First-principles data

Cu4SiGeS6 in P1, triclinic by r²SCAN => enthalpy of formation -0.49 eV per atom
NaAlSe2 in I-42d by GGA-PBEsol => cell volume per atom 25.8 Å³/atom; vs expt.: NaAlSe2 (C2/c): volume = 24.88 Å³/atom (diffraction)
Ti5MoRu4 in P4/mmm, tetragonal, shear strain of +3% between the [001] and [110] directions by r²SCAN => mean nearest-neighbour (NN) spacing 2.624 angstrom, distance from ruthenium to the closest atom in its first coordination shell 2.606 angstrom, longest Ru–X distance (X = first-shell neighbor) 2.716 angstrom
CuAg in Pmma, orthorhombic, fixed AgAu cell by r²SCAN => power reflection coefficient at 589 nm 74.15 %, real refractive index (589 nm) 0.873, optical extinction coefficient at a wavelength of 589 nm 3.162, real refractive index (193 nm) 0.919, optical extinction coefficient at a wavelength of 193 nm 1.200